Simulation summary

LiFeHfSnO6 in R3
functional: DFT-r2SCAN
remark: not the ground state
largest local magnetic moment (spin contribution): 4.067 μ_B

GaSCl in Amm2, (001) in-plane biaxial strain of -0.75%
functional: r2SCAN+D4
average electron effective mass: 0.32 m₀

Fe7Mn3PdNi3 in P4mm
functional: DFT-r2SCAN
remark: doubtful
elastic tensor component C44: 118.2 GPa
Poisson's ratio (Voigt–Reuss–Hill average): 0.289
longitudinal sound speed in the polycrystalline material: 5.606 km/s
transverse wave speed cT in a polycrystalline solid: 3.055 km/s
elastic Debye temperature θD: 437.4 K

D022 TiAl3 in I4/mmm
functional: DFT-HSE06
elastic Debye temperature θD: 693.8 K
measured: Debye temperature = 681 K (single crystal, 295 K, from elastic constants, ultrasonic velocities)

Si3C2Sn in P3m1, 8 GPa
functional: r2SCAN+SOC
average volume per atom: 14.4 A^3/atom

B6NP4As in P3m1
functional: PET-MAD-S 1.6 (machine-learned potential)
bulk modulus B: 172 GPa

KBaP in F-43m, +2.4% (110) biaxial strain, out-of-plane dimension fixed
functional: DFT-r2SCAN
remark: doubtful
harmonic mean of the directional hole effective masses: 1.452 m₀

MgHg5S2Te4 in P3m1, +2.4% biaxial strain in the (0001) plane
functional: PBEsol+D3
average volume per atom: 30.0 A^3/atom

Cs2Hg2Br2I3Cl in Pm, +1.6% [001] uniaxial strain
functional: DFT-PBEsol
average electron effective mass: 0.56 m₀

MnNiS2 in P-4m2
functional: r2SCAN+rVV10
crystal density: 4.605 g/cc
mean nearest-neighbour distance: 2.182 angstrom
a-axis lattice constant: 3.562 angstrom
lattice parameter c: 5.051 angstrom
average Ni-site bond length (4 nearest neighbors): 2.182 angstrom

C18H4Cl4As4S4 in P-1, +1.5% [001] uniaxial strain
functional: r2SCAN+D3(BJ)
maximum first-shell C–neighbour separation r_max: 1.397 angstrom
mean strain normal to the load axis: -0.572 %

Sr5Bi2OSe in P4/mmm
functional: DFT-HSE06
computed VBM–CBM gap: 1.44 eV

Mg2CdS2Te in Cmc21, (001) in-plane biaxial strain of +4.5%
functional: DFT-r2SCAN
average volume per atom: 27.7 A^3/atom

Sc2Ga2SnO8 in C2/m
functional: DFT-r2SCAN
average Sc-site bond length (4 nearest neighbors): 2.036 angstrom

Ta2NiAs in P21/m
functional: DFT-r2SCAN
DOS near EF (about ±0.2 eV): 0.476 states/eV per atom

Sr2LuFeO6 in Fm-3m, +2% biaxial strain in the (001) plane
functional: MACE-MPA-0 (machine-learned potential)
remark: not the ground state
average volume per atom: 13.6 A^3/atom